First-principles data

| Compound | Symmetry | System | Theory | Remark | Result | experiment |
|---|---|---|---|---|---|---|
| AlAs3BGa | P3m1, No. 156 | +3% biaxial strain in the (11-20) plane | WC | - | energy relative to the unstrained cell 19.35 meV/atom; mean in-plane stress, positive in tension 5.035 GPa | - |
| Cu2TaTi | Pmmm, No. 47 | on the lattice of TiTaAl2 | WC | - | density of states within about 0.2 eV of the Fermi level 1.095 states/eV per atom; mean Fermi velocity 3.673 10⁵ m/s | - |
| BaHgO2 | R-3m, No. 166 | -1.5% biaxial strain in the (0001) plane | PBEsol | - | calculated band gap 2.43 eV | - |
| HNSr2 | R-3m, No. 166 | +2.4% uniaxial strain along [11-20] | r2SCAN+D4 | - | calculated band gap 2.11 eV | - |
| rock-salt TaC | Fm-3m | +0.5% biaxial strain in the (001) plane | PBEsol | - | density 14.52 g/cm³; mean distance to the nearest neighbour 2.217 Å; shortest distance from Ta to its first shell of neighbours 2.217 Å; longest distance from Ta to its first shell of neighbours 2.231 Å; strain normal to the (001) plane -0.126 % | unstrained TaC (NaCl type, Fm-3m): density 14.5 g/cm³ (X-ray density) |
| O3-NaO2Rh | - | - | PBEsol | - | density 6.089 g/cm³; mean distance to the nearest neighbour 2.141 Å; lattice constant a 3.126 Å; lattice constant c 15.27 Å; mean distance from the Rh site to its 6 nearest neighbours 2.063 Å | a = 3.097, c = 15.527 Å (diffraction) |
| N4TiY3 | Pm-3m, No. 221 | - | PBE | doubtful | density of states within about 0.4 eV of the Fermi level 0.216 states/eV per atom | - |
| Heusler Fe2GaV | - | - | PBEsol | - | bulk modulus 248 GPa | - |
| AlB2-type B2Ta | P6/mmm, No. 191 | -2.4% uniaxial strain along [11-20] | r²SCAN | - | electron-phonon coupling constant λ 1.098; electrons' mean free path at 300 K 5.505 nm | - |
| Ir3Nb | Pm-3m, No. 221 | - | PBE | - | volume 15.0 Å³/atom | volume 14.72 Å³/atom (diffraction) |
| B2CLaPt2 | I4/mmm, No. 139 | - | r²SCAN | - | density of states within about 0.2 eV of the Fermi level 0.337 states/eV per atom; Drude plasma energy (mean over directions) 4.893 eV; Drude plasma energy (in the basal plane) 4.687 eV; Drude plasma energy (along c) 5.281 eV; resistivity times mean free path, ρλ (mean over directions) 12.85 10⁻¹⁶ Ω m²; resistivity times mean free path, ρλ (in the basal plane) 14.14 10⁻¹⁶ Ω m² | - |
| epsilon-H2Zr | - | at 10 GPa | r²SCAN | - | density of states within about 0.2 eV of the Fermi level 0.169 states/eV per atom; mean Fermi velocity 5.016 10⁵ m/s | - |